{"compound": "ordered In0.75Al0.25P", "space_group": "R3m", "system": "on the lattice of In3AlAs4", "measured": "In0.75Al0.25P (alloy, P63mc): band gap 2.05 eV (nanostructure, 300 K, cathodoluminescence)", "method": "r2SCAN meta-GGA", "theoretical Eg (direct) [eV]": 0.875}
{"compound": "Cd3Te2Cl2", "space_group": "I2_13", "method": "PBEsol+D3", "hole eff. mass (directional harmonic avg.) [m₀]": 2.157}
{"compound": "MgPo", "space_group": "F-43m", "method": "r²SCAN+rVV10+SOC", "hole eff. mass (directional harmonic avg.) [m₀]": 0.172}
{"compound": "LiAuC2", "space_group": "P-6m2", "method": "r2SCAN meta-GGA", "mean electronic dielectric constant ε∞": 5.336, "orientationally averaged refractive index in the long-wavelength limit": 2.310}
{"compound": "Ba3Au2Zn2As4", "space_group": "P-3m1", "system": "-1.5% uniaxial strain along [1-100]", "method": "r2SCAN meta-GGA", "theoretical VBM–CBM gap [eV]": 0.00}
{"compound": "NiP2O6", "space_group": "C2/m", "system": "on the lattice of NiV2O6", "method": "GGA-PBEsol", "remark": "without LO-TO splitting", "highest phonon wavenumber at q = 0 (without LO–TO splitting) [cm-1]": 1200}
{"compound": "FeRhSi2", "space_group": "P4/mmm", "method": "HSE06 hybrid DFT", "aggregate shear-wave velocity VS [km/s]": 2.321, "Debye temperature from elastic constants [K]": 343.2}
{"compound": "CaMgAg4", "space_group": "F-43m", "method": "MACE-MPA-0 (machine-learned potential)", "lowest optical phonon frequency at Γ (imaginary shown as negative) [cm-1]": 38.65}
{"compound": "AgCuZnSiSe4", "space_group": "I-4", "method": "r2SCAN meta-GGA", "density [g cm⁻³]": 5.328, "mean nearest-neighbour distance [Å]": 2.380, "lattice constant a [Å]": 5.673, "cell parameter along the c axis [Å]": 11.25, "mean distance between the silicon site and the 4 closest atoms [Å]": 2.306}
{"compound": "Sr2P2O7", "space_group": "C2/m", "method": "GGA-PBEsol", "theoretical Eg (direct) [eV]": 5.197}
{"compound": "CdIn2SiO6", "space_group": "R3", "method": "rMS-RPBEl", "volume per atom [A^3/atom]": 11.9}
{"compound": "AgAlO2", "space_group": "P63/mmc", "system": "+3% uniaxial strain along [0001], other dimensions held", "method": "GGA-PBEsol", "elastic strain energy [meV atom⁻¹]": 13.72, "applied uniaxial stress (σ > 0 for tension) [GPa]": 13.20}